Calculated properties

MACE-MPA-0 (a learned potential that was trained on PBE), at its own relaxed structure and not DFT's run on α-MoSi2 [I4/mmm] finished: mean atomic volume = 13.6 Å³/atom [expt.: volume 13.42 Å³/atom (diffraction)]
PBE run on KCN [Pmmn] finished: mean atomic volume = 23.6 Å³/atom
rVV10 run on CdTl4I6 [P4/mnc, #128] finished: mean atomic volume = 37.9 Å³/atom [expt.: volume 37.19 Å³/atom (293 K, diffraction)]
PET-MAD (a learned potential that was trained on r2SCAN), at its own relaxed structure and not DFT's run on columbite Nb2CaO6 finished: mean atomic volume = 12.5 Å³/atom [expt.: volume 12.41 Å³/atom (diffraction)]